r²SCAN+D3(BJ) predicts that VMoNbS6 [Cm] (+2% biaxial strain in the (001) plane) has a lattice parameter a of 17.05 angstrom, a b of 3.288 angstrom, a cell length c of 6.246 angstrom, a density ρ of 4.305 g/cm^3, a ⟨d_NN⟩ of 2.387 angstrom and a d_min(Nb–first shell) of 2.449 angstrom.

r2SCAN meta-GGA predicts that Zr3MoRu2Si3 [Amm2, No. 38] has a lattice parameter a of 3.500 angstrom, a b of 11.88 angstrom, a cell length c of 6.965 angstrom, a density ρ of 7.524 g/cm^3 and a ⟨d_NN⟩ of 2.580 angstrom.

r2SCAN meta-GGA predicts that YFe2Ga2C [P4/mmm] has a lattice parameter a of 3.828 angstrom, a cell length c of 5.500 angstrom, a density ρ of 7.252 g/cm^3, a ⟨d_NN⟩ of 2.225 angstrom, a d_min(C–first shell) of 1.914 angstrom and a maximum first-shell C–neighbour separation r_max of 1.914 angstrom.

r²SCAN+D3(BJ) predicts that CdFCl [R-3m, No. 166] has a lattice parameter a of 3.837 angstrom, a cell length c of 26.61 angstrom, a density ρ of 4.899 g/cm^3, a ⟨d_NN⟩ of 2.404 angstrom and an average nearest-neighbor distance around Cd (CN = 7) of 2.463 angstrom.

r2SCAN meta-GGA predicts that Rb2ThAu2Te4 [C2/m, No. 12] has a lattice parameter a of 18.60 angstrom, a b of 4.614 angstrom, a cell length c of 8.420 angstrom, a density ρ of 6.583 g/cm^3, a ⟨d_NN⟩ of 2.987 angstrom and a conventional-cell β of 114.1 °.

r2SCAN meta-GGA predicts that BaMgZn2Ge2 [C2/m, No. 12] has a lattice parameter a of 7.478 angstrom, a b of 4.339 angstrom, a cell length c of 8.118 angstrom, a density ρ of 5.518 g/cm^3, a ⟨d_NN⟩ of 2.724 angstrom and an average nearest-neighbor distance around Ba (CN = 14) of 3.594 angstrom.

HSE06 hybrid DFT predicts that HgZn4STe4 [I-4, No. 82] has a lattice parameter a of 9.597 angstrom, a cell length c of 6.078 angstrom, a density ρ of 5.960 g/cm^3 and a ⟨d_NN⟩ of 2.541 angstrom.

r2SCAN meta-GGA gives AgRb2VO4 [I-42m, No. 121] (external pressure of 2.5 GPa) a lattice parameter a of 6.877 angstrom, a cell length c of 6.075 angstrom, a density ρ of 4.551 g/cm^3, a ⟨d_NN⟩ of 2.054 angstrom and an avg. NN distance at the Ag site (4 neighbors) of 2.457 angstrom.

When Mn2AlB2 (Cmmm) is measured, a = 2.919, b = 11.06, c = 2.901 Å (orthorhombic Fe2AlB2-type MAB phase, ceramic, XRD Rietveld refinement, on the paper's own axes). DFT (PBEsol) predicts that Mn2AlB2 MAB phase [Cmmm, No. 65] has a lattice parameter a of 2.870 angstrom, a b of 10.99 angstrom, a cell length c of 2.798 angstrom, a density ρ of 5.962 g/cm^3, a ⟨d_NN⟩ of 1.991 angstrom and an average nearest-neighbor distance around Mn (CN = 6) of 2.127 angstrom.

r2SCAN meta-GGA predicts that CaMgAgGa [F-43m] has a lattice parameter a of 6.972 angstrom, a density ρ of 4.743 g/cm^3 and a ⟨d_NN⟩ of 3.019 angstrom.

r2SCAN meta-GGA predicts that Sr2O5I [C2, No. 5] has a lattice parameter a of 10.82 angstrom, a b of 4.815 angstrom, a density ρ of 4.324 g/cm^3 and a conventional-cell β of 123.4 °.

rVV10 predicts that NaTaOCl4 [C2, No. 5] (biaxially strained by -2.4% in the (100) plane) (remark: doubtful) has a lattice parameter a of 12.45 angstrom.